{"compound": "Cu₆GeO₈", "space_group": "Fm-3m", "system": "external pressure of 6 GPa", "method": "PBEsol", "theoretical energy gap [eV]": 0.0}
{"compound": "magnesium cadmium zinc selenide (MgCdZnSe₃)", "space_group": "P6₃mc", "method": "MACE-MPA-0 (machine-learned potential)", "formation enthalpy [eV per atom]": -0.9}
{"compound": "manganese iridium oxide (MnIrO₄)", "space_group": "P2/m", "system": "(100) biaxial strain, ε_∥ = +2%, ε_⊥ = 0", "method": "mBEEF", "remark": "doubtful", "theoretical energy gap [eV]": 0.0}
{"compound": "C₈H₁₀N₂O₃", "space_group": "Cc", "system": "external pressure of 2 GPa", "method": "LDA", "remark": "doubtful: the cell isn't fully relaxed", "cell volume per atom [Å^3/atom]": 8, "experiment": "C8H10N2O3 (Cc) at ambient pressure: volume = 10.17 Å³/atom (223 K, diffraction)"}
{"compound": "Fe2CrCSn", "space_group": "P4/mmm", "system": "-1% biaxial strain in the (001) plane", "method": "MGGAC", "total magnetic moment per atom [μB/atom]": 1.2}
{"compound": "cesium rubidium manganese oxide (CsRb₂MnO₄)", "space_group": "I-42m", "method": "SCAN0", "total magnetic moment per atom [μB/atom]": 0.2}
{"compound": "Hf₂FeIr₃ intermetallic", "space_group": "Cmmm", "method": "r2SCAN", "cell volume per atom [Å^3/atom]": 16}
{"compound": "hafnium zirconium nickel antimonide (Hf₂ZrNi₄Sb₄)", "space_group": "I-42m", "method": "HSE06", "remark": "doubtful: the k-points may have missed a band edge, or a crossing of bands", "m_e* [mₑ]": 0.88}
{"compound": "Cu₃ZnAl₂ intermetallic", "space_group": "Imma", "method": "PBEsol", "mass per unit volume [g/cm^3]": 6.744, "average distance from each atom to its closest neighbor [angstrom]": 2.542, "lattice constant a [angstrom]": 4.191, "lattice constant b [angstrom]": 5.797, "cell length c [angstrom]": 12.56, "shortest Cu–X distance (X any atom) [angstrom]": 2.540}
{"compound": "MgCd2HgS4", "space_group": "I-42m", "system": "+1.6% uniaxial strain along [100], other dimensions held", "method": "r2SCAN", "absorption edge at α = 10 μm⁻¹ [eV]": 2.916, "optical reflectance for 589 nm light [%]": 19.82, "n at 589 nm": 2.579, "k (589 nm)": 0.241, "n at 193 nm": 2.395, "k (193 nm)": 1.419}
{"compound": "PdO2F2", "space_group": "P-1", "method": "HSE06+D3(BJ)", "theoretical direct band gap [eV]": 2.182}
{"compound": "Mg₃BN₃ (magnesium boron nitride)", "space_group": "P4/mmm", "system": "(100) in-plane biaxial strain of +1.5%", "method": "M11", "theoretical energy gap [eV]": 6.2}
{"compound": "K4AuH3", "space_group": "Fmmm", "method": "r²SCAN50", "theoretical energy gap [eV]": 4.7}
{"compound": "Ag₄Cu₅Al₃ intermetallic", "space_group": "P3m1", "method": "r²SCAN+rVV10", "remark": "doubtful: it includes the strain energy of another functional's geometry", "formation enthalpy [eV per atom]": 0.0}
{"compound": "GeCl₂Br₂", "space_group": "C2/c", "system": "external pressure of 3 GPa", "method": "PBEsol+D3", "theoretical direct band gap [eV]": 2.482}
{"compound": "AuNiF6", "space_group": "P-3", "method": "r2SCAN", "total magnetic moment per atom [μB/atom]": 0.1}
{"compound": "cobalt nickel titanium silicide (Co₆NiTi₂Si₂)", "space_group": "P3m1", "method": "SevenNet-l3i5 (machine-learned potential)", "K_0 [GPa]": 170}
{"compound": "zirconium gallium carbide (Zr₅Ga₂C₃)", "space_group": "R-3m", "method": "PET-MAD-S 1.6 (machine-learned potential)", "formation enthalpy [eV per atom]": -0.9}
{"compound": "TaPt₄Ni₄ intermetallic", "space_group": "I4/mmm", "method": "PET-OMat-S (machine-learned potential)", "Hill shear modulus [GPa]": 84.97, "polycrystalline Young's modulus (Hill) [GPa]": 226.5, "elastic stiffness coefficient c11 [GPa]": 344.7, "elastic stiffness coefficient c12 [GPa]": 129.1, "elastic stiffness coefficient c13 [GPa]": 191.7, "elastic stiffness coefficient c33 [GPa]": 320.0}
{"compound": "Mn2FeGa", "space_group": "F-43m", "method": "r2SCAN", "total magnetic moment per atom [μB/atom]": 1.8, "experiment": "Mn2FeGa (tetragonal Heusler (D0_22-type), I4/mmm): saturation moment per atom = 0.1775 μB (5 K, magnetometry)"}
{"compound": "VHg intermetallic", "space_group": "R-3m", "method": "SCAN+rVV10", "remark": "not the ground state; doubtful: it relaxed to a cell whose proportions differ from the given one's by over 8%", "cell volume per atom [Å^3/atom]": 19}
{"compound": "Sc₂FeIr intermetallic", "space_group": "P4/mmm", "method": "PBEsol", "polycrystalline longitudinal sound velocity [km s⁻¹]": 5.160, "isotropic aggregate V_S [km s⁻¹]": 2.785, "elastic Debye temperature θ_D [K]": 370.9}
{"compound": "GePb₁₀C₃", "space_group": "R3m", "method": "r²SCAN+rVV10", "electronic DOS in a window of about ±0.4 eV centered on the Fermi energy [states/eV per atom]": 0.457}
{"compound": "K2Au2SeS5", "space_group": "C2", "method": "HSE06", "theoretical direct band gap [eV]": 2.882}